Calculated properties

Task: estimate the at 1064 nm, r2SCAN carried to HSE06's gap by Miller's rule result for Sr₂H₂(BH₄)I [R3m] (wavelength: 1064).
Answer: maximum phase-matched d_eff at 1064 nm 2.02 pm/V, squared phase-matched non-linear coefficient over refractive index cubed at 1064 nm 0.742 pm²/V², Kurtz–Perry effective NLO coefficient dKP at a fundamental wavelength of 1064 nm 1.96 pm/V and max. d_SHG (all polarizations parallel, λ = 1064 nm) 2.99 pm/V

Q: What does HSE06 hybrid DFT give for CuIn₃I₄ [I4̄3m]?
A: The computed bandgap is 1.38 eV.

Task: estimate the r2SCAN+rVV10 result for Ag₂GeS₃ [Cmc2₁].
Answer: static dielectric constant ε0 10.2

Task: estimate the DD-r2SCANH with spin-orbit coupling result for AgScSe₂ [P3̄m1].
Answer: bandgap difference (lowest direct − fundamental, DD-r2SCANH) 0.70 eV

Q: What does r2SCAN meta-GGA give for Ba₄Cd [I4/mmm]?
A: The computed bandgap is 0.00 eV.

Q: What does r2SCAN, harmonic give for LaIr₂Ge₂ [P4/nmm] (element: Ge)?
A: The frequency of the lowest-lying optic mode at the Brillouin-zone centre (r²SCAN, imaginary taken as negative) is 61 cm-1, the r2SCAN frequency of the highest-lying Γ phonon before the LO-TO correction is 262 cm-1, the r2SCAN frequency of the softest cell-doubling mode (imaginary shown as negative) is 37 cm-1, the r²SCAN minimum phonon frequency (negative if imaginary, otherwise set to 0) is 0 cm-1, the r²SCAN maximum phonon frequency ω_max is 262 cm-1 and the r²SCAN mean phonon frequency is 143 cm-1.

Task: estimate the r2SCAN meta-GGA result for Ca₂MgNi₃N₃ [P6̄2m].
Answer: ρ_calc 3.67 g/cm^3, signed distance to the hull of all other phases (positive above) 148 meV per atom, cohesive energy (E_coh) 4.33 eV per atom and DOS at EF 0.42 per eV per atom

Q: What does GW (G0W0@r2SCAN) give for WOBr₃ [P1̄] (start: r²SCAN)?
A: The computed bandgap is 1.27 eV.

Q: What does an independent-particle absorption spectrum (r2SCAN+rVV10, shifted to HSE06's gap) give for KNaTe₃ [Pmmn]?
A: The birefringence value (Δn) at λ = 589 nm is 3.947, the real part of the complex refractive index at 589 nm is 4.94 and the computed optical absorption edge minus bandgap is 0.75 eV.

Task: estimate the r2SCAN, averaged at 300 K result for LiZn₂GaO₄ [Pc].
Answer: average hole effective mass 2.64 m₀

Task: estimate the HSE06 with spin-orbit coupling result for Ag₄PbSI₄ [P3m1].
Answer: overall proportion of CBM spin polarization along one axis from HSE06 50 %, HSE06+SOC band gap indirectness (E_dir − Eg) 0.01 eV and valley splitting energy at the top of the valence band with the HSE06 hybrid functional 0.000 meV

Task: estimate the r2SCAN meta-GGA result for Li₅Zn₂P₃ [P3m1].
Answer: ρ_calc 2.96 g/cm^3, signed distance to the hull of all other phases (positive above) 24 meV per atom and cohesive energy (E_coh) 2.79 eV per atom

Task: estimate the r2SCAN meta-GGA result for Rb₂Bi₂O₅ [Pbam].
Answer: heat of formation -1.29 eV per atom

Q: What does r2SCAN+D4 give for CuC₄N₃ [P2₁]?
A: The static dielectric constant ε0 is 4.8.

Task: estimate the r2SCAN meta-GGA result for Pb₂MgWO₆ [R3].
Answer: magnetization M 0.00 μB/atom

Task: estimate the r2SCAN+rVV10 result for Cs₃Sn₂Br₉ [P3m1].
Answer: magnetization M 0.00 μB/atom

Q: What does r2SCAN+rVV10 give for monoclinic GeP?
A: The computed Kane parameter Ep for the transition across the lowest direct bandgap is 0.56 eV.

Q: What does DFT (PBEsol) give for CaB₂C₂ [I4/mcm]?
A: The PBEsol orientation-averaged coefficient of linear thermal expansion α at 300 K in the full quasiharmonic approximation is 8.1 ppm/°C, the fraction of the positive thermal expansion canceled by negative-Grüneisen modes at 300 K (PBEsol) is 2 % and the (∂P/∂T)_V (300–1000 K, PBEsol) is 2.98 MPa/K.

Q: What does r2SCAN meta-GGA give for ThOBr2 [P63/mmc]?
A: The atomic volume is 26.4 Å3/atom.

Task: estimate the r2SCAN meta-GGA result for BaMgGa [P4/nmm].
Answer: ρ_calc 4.18 g/cm^3, signed distance to the hull of all other phases (positive above) -23 meV per atom, cohesive energy (E_coh) 2.57 eV per atom and DOS at EF 0.69 per eV per atom

When BiSI (Pnma) is measured, the smallest direct gap is 1.63 eV (room-temperature photoluminescence peak).
Q: What does G0W0@PBE give for demicheleite-(I) (BiSI) [Pnma] (start: PBE)?
A: The minimum direct bandgap Eg,dir (PBE+G0W0) is 2.50 eV and the PBE-based G0W0 lowest direct band gap minus fundamental band gap is 0.01 eV.

Q: What does r2SCAN+rVV10 give for Zn₂SeCl₂ [P4̄m2]?
A: The electron band mass is 0.28 m₀.

Q: What does r2SCAN+rVV10 give for NaAuSe [Pnma] (remark: without LO-TO splitting)?
A: The ω_max(Γ) is 237 cm-1.

Q: What does DD-r2SCANH with spin-orbit coupling give for K₂PbO₃ [Cmc2₁]?
A: The bandgap difference (lowest direct − fundamental, DD-r2SCANH) is 0.01 eV.

Q: What does r2SCAN+rVV10 give for TaO₂(OH) [Ima2]?
A: The magnetization M is 0.00 μB/atom.

Q: What does r2SCAN+rVV10 give for KCu₂Se₂ [I4/mmm]?
A: The heat of formation is -0.64 eV per atom.

Task: estimate the r2SCAN+rVV10 result for Tl₂TiO₃ [P2₁/m].
Answer: pressure dependence of the mean index of refraction d⟨n⟩/dP 33.52 10⁻³ per GPa, maximum stress-optic coefficient 25.03 per TPa, largest longitudinal-mode acousto-optic figure of merit 90.21 10⁻¹⁵ s³/kg and max. Brillouin FOM (n⁷p²/ρv) 1331 10⁻⁹ m² s/kg

Q: What does r2SCAN meta-GGA give for VBe₄C₃ [R3̄m] (remark: the magnetic order is undecided)?
A: The max. atomic moment is 0.19 μ_B, the μ0M is 0.00 T, the magnitude of the spin polarization at the Fermi level is 0.0 % and the energy gain of the FM state over the most stable alternative spin configuration is -2 meV per magnetic atom.

In experiments on SrIBr (Pnma), the optical gap is 5.7 eV (78 K).
Q: What does HSE06 hybrid DFT give for SrIBr [Pnma]?
A: The computed lowest direct bandgap is 4.57 eV.

As measured, PbO (P4/nmm) has a band gap of 1.96 eV (α, direct).
Task: estimate the DD-r2SCANH with spin-orbit coupling result for α-PbO [P4/nmm].
Answer: computed bandgap 2.31 eV

Task: estimate the r2SCAN meta-GGA result for CsFeI₄ [I4̄].
Answer: heat of formation -0.89 eV per atom

Task: estimate the r2SCAN meta-GGA result for SrCaCu4O4 [I-4m2].
Answer: DOS effective mass of electrons mde 0.35 m₀, smallest principal value of the conduction-band effective mass tensor 0.33 m₀, electron effective mass in the heaviest direction 0.47 m₀, energy separation to the next conduction band at the CBM 0.33 eV, hole density-of-states effective mass 4.45 m₀ and effective hole mass mh* along the direction of smallest mass 1.89 m₀